Calculated properties

## wurtzite aluminum nitride [P63mc], (11-20) in-plane biaxial strain of -2.4%
vdW-DF2 results
cell volume per atom: 10.7 Å^3/atom
expt.: unstrained AlN (P63mc): volume 10.43 Å³/atom (diffraction)

## monoclinic AtBiS [P21/m], +4.5% uniaxial deformation along [100], cell otherwise fixed
r2SCAN+D3(BJ) results
remark: without LO-TO splitting
highest Γ-point phonon frequency: 250 cm-1

## CaSnO3 [Cmcm]
LDA results
cell volume per atom: 11.7 Å^3/atom
expt.: CaSnO3 (Pm-3m): volume 10.97 Å³/atom (diffraction)

## cristobalite-type germanium dioxide [P41212], +2.25% axial strain in the [100] direction
r2SCAN+D3(BJ)-ATM results
cell volume per atom: 14.5 Å^3/atom
expt.: unstrained GeO2 (P42/mnm): volume 9.20 Å³/atom (diffraction)